Benchmark for K8SnSb4 (Fd-3m)

Volume: calculated: r²SCAN+rVV10 41.06 Å³/atom; r2SCAN 42.02 Å³/atom | expt.: 41.48 Å³/atom (diffraction)